{"formula": "CuGaPCl", "sg": "R3m", "case": "+3% [0001] uniaxial strain", "xc": "PET-MAD-S 1.6 (machine-learned potential)", "remark": "without LO-TO splitting", "highest zone-center phonon [cm⁻¹]": 397}
{"formula": "3R-MoSSe", "sg": "R3m", "xc": "GFN1-xTB (tight binding)", "remark": "doubtful: it relaxed to a cell whose proportions differ from the given one's by over 8%; without LO-TO splitting", "highest zone-center phonon [cm⁻¹]": 364, "experiment": "MoSSe (P3m1): highest zone-centre phonon = 442 cm⁻¹ (film, 1 layer, 10 K, Raman)"}
{"formula": "ordered Hf0.5Zr0.5O2", "sg": "P-4m2", "case": "+1.5% biaxial strain in (001), no Poisson relaxation", "xc": "PBEsol", "remark": "without LO-TO splitting", "highest zone-center phonon [cm⁻¹]": 635}
{"formula": "ordered In0.5Ga0.5As", "sg": "P3m1", "case": "(11-20) biaxial strain, ε = +1.5%", "xc": "LDA", "remark": "without LO-TO splitting", "highest zone-center phonon [cm⁻¹]": 243}
{"formula": "CdZn3SeTe3", "sg": "P3m1", "xc": "MACE-MPA-0 (machine-learned potential)", "remark": "without LO-TO splitting", "highest zone-center phonon [cm⁻¹]": 186}
{"formula": "rock-salt barium selenide", "sg": "Fm-3m", "xc": "r2SCAN", "remark": "without LO-TO splitting", "highest zone-center phonon [cm⁻¹]": 108, "experiment": "highest zone-centre phonon = 100 cm⁻¹ (infrared reflection TO mode)"}
{"formula": "KScHf2O6", "sg": "P4/mmm", "xc": "SevenNet-0 (machine-learned potential)", "remark": "without LO-TO splitting", "highest zone-center phonon [cm⁻¹]": 826}
{"formula": "YAlN2 (yttrium aluminum nitride)", "sg": "P4/mmm", "xc": "PW91", "remark": "without LO-TO splitting", "highest zone-center phonon [cm⁻¹]": 598}
{"formula": "In2AlP2As", "sg": "P3m1", "xc": "GFN1-xTB (tight binding)", "remark": "without LO-TO splitting", "highest zone-center phonon [cm⁻¹]": 364}
{"formula": "ScGaO3 (scandium gallium oxide)", "sg": "R3c", "xc": "PET-OMAD-S (machine-learned potential)", "remark": "without LO-TO splitting", "highest zone-center phonon [cm⁻¹]": 636}
{"formula": "rock-salt SrTe", "sg": "Fm-3m", "case": "+0.8% biaxial strain in the (001) plane", "xc": "r2SCAN", "remark": "without LO-TO splitting", "highest zone-center phonon [cm⁻¹]": 120}
{"formula": "ordered CdSe0.5Te0.5", "sg": "P-4m2", "case": "(001) biaxial strain, ε = +2%", "xc": "Stillinger-Weber (force field)", "remark": "without LO-TO splitting", "highest zone-center phonon [cm⁻¹]": 239}